First-principles data

| Crystal | Space group | Functional | Density [g/cm³] | Mean distance to the nearest neighbour [Å] | Lattice constant a [Å] | Lattice constant c [Å] | Mean distance from the Ni site to its 6 nearest neighbours [Å] | measured |
|---|---|---|---|---|---|---|---|---|
| Sc₆NiTe₂ (scandium nickel telluride) | P6̄2m | PBEsol | 5.143 | 2.819 | 7.685 | 3.684 | 2.599 | a = 7.741 Å (polycrystal, 295 K, powder X-ray diffraction) |